DFT results

compound & space group & system & functional & remark & result & observed \\
\hline
h-BN & P6₃/mmc & at 2 GPa & GFN1-xTB (tight binding) & - & lowest Γ-point phonon frequency excluding acoustic modes (imaginary reported as negative) 35.43 cm⁻¹ & - \\
ordered W₀.₇₅Mo₀.₂₅O₃ & I4mm & +1.6% uniaxial strain along [001] & PET-OMat-S (machine-learned potential) & - & E(ε) − E(0) 1.904 meV atom⁻¹; uniaxial stress (+ tensile, − compressive) 2.491 GPa & - \\
SbBN₂ & R3m & - & vdW-DF-C09 & - & N(E) within ~0.2 eV of E_F 0.237 states/eV per atom; mean Fermi velocity ⟨v_F⟩ 5.004 10⁵ m/s & - \\
WZ GaAs & - & - & GGA-PBEsol & - & bulk modulus 70 GPa & GaAs (zincblende, F-43m): bulk modulus = 75.5 GPa (300 K) \\
face-centered cubic Ni & - & - & CHGNet 0.3.0 (machine-learned potential) & - & volume 10.8 A^3/atom & volume = 10.94 Å³/atom (293 K, diffraction) \\
NbTaHfSi₃ & I4mm & - & SCAN & doubtful: it includes the strain energy of another functional's geometry & enthalpy of formation -0.21 eV atom⁻¹ & - \\
B₆P & R3̄m & +1% uniaxial strain along [0001], other dimensions held & HSE06 & - & computed minimum direct band gap 3.503 eV & - \\
Cd3Ga2SnO8 & Cm & +1% biaxial strain in the (100) plane & PBE+D3(BJ) & doubtful & direction-averaged hole mass m_h (harmonic mean) 3.802 m_e & - \\
Ni₃Co₃FePd & P4mm & - & GGA-PBE & - & volume 11.7 A^3/atom & - \\
AgAuNi₂ & C2/m & spins alternating (001) planes & GGA-PBE & - & volume 14.5 A^3/atom & - \\
AlScLa₂O₆ & P4/mmm & - & LDA & - & volume 11.6 A^3/atom & - \\
MnAs & P6₃/mmc & started as wurtzite & GGA-PBE & not the ground state & magnetic moment 1.63 μB/atom & saturation moment per atom = 1.7 μB (NiAs type, extrapolated to 0 K, magnetization) \\
AlLuO₃ & P6₃/mmc & -1.5% biaxial strain in the (10-10) plane, other dimensions held & GGA-PBEsol & - & computed energy gap 3.53 eV & - \\
ordered Cd₀.₃₇₅Zn₀.₆₂₅S & P3m1 & - & Stillinger-Weber (force field) & - & G_Hill 35.45 GPa; aggregate Young's modulus Y (VRH) 92.94 GPa; C11 138.4 GPa; C12 56.54 GPa; C13 53.67 GPa; C33 132.7 GPa & - \\
In₂LuGe & P4/mmm & - & GGA-PBEsol & - & bulk modulus 72 GPa & - \\
Mg2Zn2S3Se & P3m1 & - & HSE06@PBE & - & computed energy gap 3.04 eV & - \\
SiGe3 & P63mc & - & LAK & - & computed energy gap 0.75 eV & - \\
Au₄Mn & I4/m & - & GGA-PBEsol & - & N(E) within ~0.2 eV of E_F 0.326 states/eV per atom; spin polarization near the Fermi level -8.35 %; max. atomic spin moment m_s 4.045 Bohr magnetons & ordered moment = 4.15 μB (for Mn) \\
ordered ZnS₀.₅Se₀.₅ & Cm & +0.5% biaxial strain in the (100) plane & MACE-MPA-0 (machine-learned potential) & - & E(ε) − E(0) 0.451 meV atom⁻¹; average in-plane stress (tensile positive) 0.652 GPa & - \\
NbHfO₄ & Pmn2₁ & on the lattice of HfTiO4 & GGA-PBEsol & - & N(E) within ~0.4 eV of E_F 0.404 states/eV per atom & - \\
AlBaSiH & P3m1 & - & r²SCAN+rVV10 & - & volume 21.1 A^3/atom & - \\
TiZrSr₂O₆ & Pmm2 & - & GGA-PBE & - & computed energy gap 2.51 eV & - \\
Zn₃Cu₂O₅ & Imm2 & - & AM05 & - & magnetic moment 0.00 μB/atom & - \\
V₂CuMg₂O₈ & P2₁/c & - & PBE+U & - & volume 11.6 A^3/atom & - \\
Zr₂CN & P4/mmm & +3% uniaxial strain along [001], other dimensions held & MACE-MPA-0 (machine-learned potential) & - & lowest Γ-point phonon frequency excluding acoustic modes (imaginary reported as negative) 167.3 cm⁻¹ & - \\
NiSc₅Sb₉ & P4/n & - & GGA-PBE & - & magnetic moment 0.00 μB/atom & - \\
TiW & Cmmm & - & r²SCAN+rVV10 & - & N(E) within ~0.2 eV of E_F 1.276 states/eV per atom; mean Fermi velocity ⟨v_F⟩ 4.272 10⁵ m/s & - \\
Th₂SbN₂ & I4/mmm & - & CHGNet 0.3.0 (machine-learned potential) & - & lowest Γ-point phonon frequency excluding acoustic modes (imaginary reported as negative) 57.95 cm⁻¹ & - \\
ordered Ge₀.₅Si₀.₅P & Cm & +1.5% biaxial strain in the (010) plane & GGA-PBEsol & - & volume 17.0 A^3/atom & - \\
Na₂SiO₃ & Cmc2₁ & +2% biaxial strain in the (010) plane, other dimensions held & r²SCAN+D4 & - & computed minimum direct band gap 4.666 eV & - \\
cubic perovskite CaMoO3 & Pm-3m & - & GGA-PBE & - & volume 12.5 A^3/atom & CaMoO3 (Pnma): volume = 11.84 Å³/atom (diffraction) \\
TiTaNbC3 & P-3m1 & P-3m1 order with 33% unlike pairs & GGA-PBE & - & N(E) within ~0.4 eV of E_F 0.335 states/eV per atom; ΔE vs. P3m1 order 0.565 meV atom⁻¹ & - \\